compound; space group; method; remark; result; experimental value
HfTiTaN₃; P3̄m1; PET-OMAD-S (machine-learned potential); -; "elastic constant C44 193.8 GPa; Poisson's ratio (Hill average) 0.289; longitudinal speed of sound in a polycrystal 6.188 km/s; transverse speed of sound in a polycrystal 3.372 km/s; elastic Debye temperature 513.1 K"; -
GaAl₂BSb₄; P3m1; PET-MAD-S 1.6 (machine-learned potential); -; elastic constant C44 28.73 GPa; -
tungsten; -; PBE; -; "elastic constant C44 142.8 GPa; Poisson's ratio (Hill average) 0.290; longitudinal speed of sound in a polycrystal 5.151 km/s; transverse speed of sound in a polycrystal 2.802 km/s; elastic Debye temperature 368.2 K"; C44 160.8 GPa (bcc, 298 K), Poisson's ratio 0.28 (wire), longitudinal speed of sound 5410 m/s, transverse speed of sound 2.89 km/s (polycrystal, 295 K), Debye temperature 388 K (calorimetric)
In₂NP; P4̄m2; r2SCAN; -; "elastic constant C44 51.47 GPa; Poisson's ratio (Hill average) 0.320; Vickers hardness (empirical estimate) 5.884 GPa; longitudinal speed of sound in a polycrystal 5.099 km/s; transverse speed of sound in a polycrystal 2.623 km/s; elastic Debye temperature 321.5 K"; -
Zn₆SSe₅; P3m1; PET-OMat-S (machine-learned potential); -; "elastic constant C44 23.56 GPa; Poisson's ratio (Hill average) 0.291; longitudinal speed of sound in a polycrystal 4.356 km/s; transverse speed of sound in a polycrystal 2.364 km/s; elastic Debye temperature 275.8 K"; -
CuAu-type In₀.₅Ga₀.₅P; -; PET-OMAD-S+D3(BJ) (machine-learned potential); -; "elastic constant C44 45.52 GPa; Poisson's ratio (Hill average) 0.305; Vickers hardness (empirical estimate) 5.190 GPa; longitudinal speed of sound in a polycrystal 5.137 km/s; transverse speed of sound in a polycrystal 2.720 km/s; elastic Debye temperature 322.9 K"; -
LuGa₃O₆; R3; MACE-MPA-0+D3(BJ) (machine-learned potential); -; elastic constant C44 68.37 GPa; -
L12 TaIr₃; -; r2SCAN; -; "elastic constant C44 271.2 GPa; Poisson's ratio (Hill average) 0.235; longitudinal speed of sound in a polycrystal 5.559 km/s; transverse speed of sound in a polycrystal 3.271 km/s; elastic Debye temperature 438.8 K"; -
C15 ZrFe₂; -; PBEsol; -; "elastic constant C44 88.46 GPa; largest spin moment on one atom 1.730 μB; Poisson's ratio (Hill average) 0.314; longitudinal speed of sound in a polycrystal 5.808 km/s; transverse speed of sound in a polycrystal 3.026 km/s; elastic Debye temperature 420.1 K"; ordered moment 2.11 μB (single crystal, for Fe, 4.2 K, polarized and unpolarized neutron diffraction), Poisson's ratio 0.26 (polycrystal, derived from the sound-velocity E and G of Okada et al.), longitudinal speed of sound 5674 m/s (C15 Laves, polycrystal, 0.9% porosity, ultrasonic pulse-echo), transverse speed of sound 3.14 km/s (on a polycrystal), Debye temperature 432 K (polycrystal, from elastic constants, from sound velocities)
Ta2CoNiSi2; R3m; PET-OMat-S (machine-learned potential); -; "elastic constant C44 94.50 GPa; Poisson's ratio (Hill average) 0.296; longitudinal speed of sound in a polycrystal 5.662 km/s; transverse speed of sound in a polycrystal 3.045 km/s; elastic Debye temperature 410.8 K"; -
GeSc₂Se₂Te₂; R3̄m; SevenNet-l3i5 (machine-learned potential); -; "elastic constant C44 3.15 GPa; Poisson's ratio (Hill average) 0.281; longitudinal speed of sound in a polycrystal 2.241 km/s; transverse speed of sound in a polycrystal 1.238 km/s; elastic Debye temperature 132.5 K"; -
Ga2AlBN4; P3m1; PET-OMAD-S (machine-learned potential); -; elastic constant C44 97.15 GPa; -
GaBN₂; P3m1; PET-OMat-S (machine-learned potential); -; "elastic constant C44 124.2 GPa; Poisson's ratio (Hill average) 0.278; Vickers hardness (empirical estimate) 17.93 GPa; longitudinal speed of sound in a polycrystal 8.687 km/s; transverse speed of sound in a polycrystal 4.817 km/s; elastic Debye temperature 773.6 K"; -
Fe; Fm-3m; LDA; doubtful; "elastic constant C44 283.5 GPa; Poisson's ratio (Hill average) 0.254; longitudinal speed of sound in a polycrystal 8.054 km/s; transverse speed of sound in a polycrystal 4.626 km/s; elastic Debye temperature 718.3 K"; "Fe (Im-3m): longitudinal speed of sound 6 km/s, transverse speed of sound 3.24 km/s (293 K), Debye temperature 477 K (calorimetric, limit T to 0 K); Fe (phase not stated): Poisson's ratio 0.284 (120 K)"
Co₂Ag₃Cu₁₁; P3m1; MACE-MPA-0 (machine-learned potential); -; elastic constant C44 35.53 GPa; -
Mg₃PSb; P3m1; PET-MAD-S 1.6+D3(BJ) (machine-learned potential); -; "elastic constant C44 24.18 GPa; Poisson's ratio (Hill average) 0.370; longitudinal speed of sound in a polycrystal 4.667 km/s; transverse speed of sound in a polycrystal 2.118 km/s; elastic Debye temperature 253.2 K"; -